Simulation summary

Ga7Sn8MoF40 (P-1, no. 2) was studied in r²SCAN (remark: the magnetic order is undecided), where its net magnetization equals 0.05 μ_B/atom. BaPb3O4 (P-62c, no. 190) was studied in r²SCAN, where its cell volume per atom equals 21.0 Å³/atom. Within r2SCAN+rVV10, Ta8Zn (I4/mmm) is found to have a bulk elastic modulus of 196 GPa. Within r²SCAN, the MgRh7 (211) surface (Fm-3m, no. 225) is found to have a γ_surf of 2.42 J/m^2. Within r²SCAN, a dilute solid solution of niobium in Ti3Si (P63/mmc, no. 194) is found to have a solution energy of Nb of 0.30 eV, a solution energy of Nb referenced to its chemical potential at saturation of 0.32 eV and a ΔV per Nb atom of 2.0 Å3. Measurements on CaB4O7 (amorphous) find a formation enthalpy of -786.2 kcal/mol (298 K, glass). beta-calcium tetraborate was studied in HSE06, where its ΔEf equals -2.70 eV atom⁻¹. the Y3Ge4 (114) surface (Cmcm, no. 63) was studied in r²SCAN, where its work function equals 3.57 eV. Within HSE06, as a correction to r2SCAN+rVV10, the Pt4Te3Br4 (011) surface (P-1, no. 2) is found to have an ionization energy of the lowest-energy surface (HSE06) of 6.06 eV and a HSE06 electron affinity of 4.84 eV. Within r²SCAN, the InAl7N8 (023) surface (Cm, no. 8) is found to have a γ_surf of 2.24 J/m^2. The (111) surface of AuIn2 (Fm-3m) (slab: large) was studied in BEEF-vdW, on RPBE's structures (remark: relaxed again to a volume 10% larger than its try's), where its COOH adsorption energy (BEEF-vdW) equals -0.12 eV, its HCOO adsorption energy (BEEF-vdW) equals -1.11 eV and its E_ads(COOH) − E_ads(HCOO) (BEEF-vdW) equals 0.99 eV. Interstitial Fe in PtSi64 (R-3m) was studied in r²SCAN, where its binding energy of a single interstitial Fe atom equals -1.23 eV, its volume change on inserting one Fe atom equals -0.4 Å3 and its total magnetic moment of the cell with one extra Fe atom relative to the pristine cell equals 2 Bohr magnetons. Within r²SCAN, the MoSi2-type TaNi2 (110) surface is found to have a r²SCAN adsorption energy of F of -1.941 eV. Within a learned potential, in random cells that it relaxed and DFT didn't, Mn3Fe (Pmmm) is found to have an ordering energy ΔE_ord from a machine-learned interatomic potential, in cells optimised with that potential and not with DFT of 26 meV atom⁻¹. When TaO2 (I41/a) is measured, the volume is 11.31 Å³/atom (diffraction). Within r²SCAN, tantalum dioxide (P21/c, no. 14) is found to have a cell volume per atom of 11.7 Å³/atom. Within r2SCAN+rVV10, ThSi2-type YSi2 (I41/amd) is found to have a modulus of rigidity (G) of 22 GPa and a Young's modulus of 60 GPa. Sr8Bi11SbO38 (P2, no. 3) was studied in r2SCANh, where its ΔEf equals -1.60 eV atom⁻¹.